First-principles data

According to PBE+D3(BJ), the alpha-quartz germanium(IV) oxide (0001) surface (film thickness 11.4 Å) has a CBM depth below vacuum of 5.10 eV.
At the DFT (PBEsol) level, the (010) surface of HfZrPdPtSi2 (Pmc21) (22.6 Å film) shows a surface energy of 2.51 J m⁻².
According to rev-vdW-DF2, antimony at the molybdenum position (SbMo) in 2H-moly disulfide (P6_3/mmc) (12.5% Sb-doped) has a lattice constant a of 3.253 angstrom, a c-axis lattice parameter of 12.15 angstrom, a mean dopant-site bond length (CN = 6) of 2.542 angstrom and a per-atom volume change ΔV/V0 of 3.948 %.
According to rev-vdW-DF2, a two-dimensional (2D) nanosheet of orthorhombic palladium disulfide (4-layer stack) has a valence band maximum below the vacuum level of 5.11 eV.
At the PET-MAD-S 1.6 (machine-learned potential) level, KLi (Pm-3m) shows a mean atomic volume of 45.9 A^3/atom.
According to PBE+D3(BJ), a neutral gallium vacancy (VGa) (site 2 of 4) in gallium monosulfide (GaS) (P6_3mc) (48-atom simulation cell) (remark: doubtful) has a total magnetic moment per cell of 0.119 μ_B and a maximum local spin moment of 0.007 μ_B.
At the DFT (PBEsol) level, the thortveitite-type magnesium diarsenate (110) surface (C2/m) (film thickness 15.3 Å) shows a CBM depth below vacuum of 4.40 eV.
Experimentally, IrO2 (P42/mnm) has a volume of 10.68 Å³/atom (diffraction). At the DFT-LDA level, rutile-type iridium(IV) oxide shows a mean atomic volume of 10.3 A^3/atom.
At the r2SCAN meta-GGA level, Cd3Hg2Se2Te3 (R3m) shows a ΔHf of -0.44 eV/atom.
At the MACE-MPA-0 (machine-learned potential) level, the (100) surface of LuInO3 (C2/m) (17.5 Å film) shows a surface energy of 0.96 J m⁻².
At the DFT-LDA level, a neutral Li vacancy (6-fold site) in Li4NI (R-3m) (24-atom cell) (remark: doubtful) shows a total magnetic moment per cell of 1 μ_B.
According to DFT (PBE), Al6PAs2Sb3 (Pm) has a hole effective mass (harmonic mean over directions) of 0.301 mₑ.
According to HSE03, the RbKBrI (110) surface (P4/mmm) (film thickness 14.1 Å) has a valence band maximum below the vacuum level of 6.39 eV.
According to DFT (PBE), a neutral oxygen vacancy (VO) (next to 2 Ge and 1 Sn) in SnGeO4 (Pnc2) (24-atom host supercell, chemical potentials taken from the elemental phases) (remark: doubtful: it includes the strain energy of another functional's geometry) has a formation enthalpy of 3.46 eV.
According to HSEsol, a two-dimensional (2D) nanosheet of HfZrN2I2 (R3m) (2-layer stack) has a theoretical energy band gap of 1.50 eV.
At the r2SCAN meta-GGA level, indium at the zinc position (InZn) in Mg3ZnO4 (Pm-3m) (1/4 substitution) (remark: doubtful: it includes the strain energy of another functional's geometry) shows a substitution energy of 2.77 eV.
At the DFT (PBE) level, the (100) surface of PtCu2 (C2/m) (15.8 Å film) shows a surface energy of 1.75 J m⁻².
At the DFT (PBEsol) level, a neutral barium vacancy (VBa) in Ba2ZrTaO6 (Fm-3m) (40-atom host supercell, chemical potentials taken from the elemental phases) shows a formation enthalpy of 1.98 eV.
According to DFT (PBE), a (001)-cut slab of TiGeSi (roughly 9 angstroms thick, using the ordered phase's crystallographic axes) has an average DOS within approximately ±0.2 eV of the Fermi level of 0.802 states/eV per atom.
At the rSCAN level, Sb4SeTe5 (C2/m) (remark: doubtful: the k-points may have missed a band edge, or a crossing of bands) shows a theoretical HOMO-LUMO gap of 0.037 eV.
At the DFT (PBE) level, a neutral Co vacancy in Co4NiAl5 (P4/m) (30-atom cell, from the pure elements) shows a formation enthalpy of 0.88 eV.
According to LAK, a neutral W vacancy (site 3 of 3) in W5MoN6 (Pmm2) (24-atom cell) (remark: doubtful: the average over energy may be far from the value at the Fermi level itself, and can even change the other way) has an average DOS within approximately ±0.4 eV of the Fermi level of 0.442 states/eV per atom.
At the DFT (PBEsol) level, the neutral lithium interstitial (Li_i) in In6Ga2PAs7 (Pm) (32-atom host supercell, chemical potentials taken from the elemental phases) (remark: doubtful) shows a formation enthalpy of -0.27 eV.
According to r2SCAN meta-GGA, TaNbP2 (Pc) has a mean atomic volume of 15.8 A^3/atom.
In the lab, undoped AlN (2H wurtzite, P63mc) shows a band gap of 6.3 eV (direct). At the PBE0@PBE level, Ga substituting for Al in AlN (Fm-3m) (1 in 16) shows a theoretical maximum bandgap in the neighbourhood of the Fermi energy of 5.784 eV and a theoretical HOMO-LUMO gap of 5.784 eV.
At the DFT (PBE) level, the CuZnSn (110) surface (Fmmm) (film thickness 4.5 Å) shows an E_vac − EF of 4.50 eV.
According to DFT-LDA, cadmium at the indium position (CdIn) (site 1 of 3) in In3AlO6 (R3) (1/12 substitution) has a total magnetic moment per cell of 1 μ_B and a maximum local spin moment of 0.094 μ_B.
According to rVV10, Ga substituting for Ge (site 2 of 6) in Ge3Si (P3m1) (1 in 24) (remark: doubtful: it includes the strain energy of another functional's geometry) has a substitution energy of 0.08 eV.
At the MACE-MPA-0 (machine-learned potential) level, the (100) surface of Mg4ZnO5 (C2/m) (12.9 Å film) shows a surface energy of 2.56 J m⁻².
According to r2SCAN meta-GGA, the Ni4As3Bi (100) surface (Imm2) (film thickness 5.5 Å) has an E_vac − EF of 4.61 eV.
According to DFT (PBEsol), the (11-20) surface of GaAl2P3 (P3m1) (3.9 Å film) has a surface energy of 0.77 J m⁻².
According to DFT-LDA, the Ba2Sb (100) surface (I4/mmm) (film thickness 10.6 Å) has an E_vac − EF of 0.91 eV.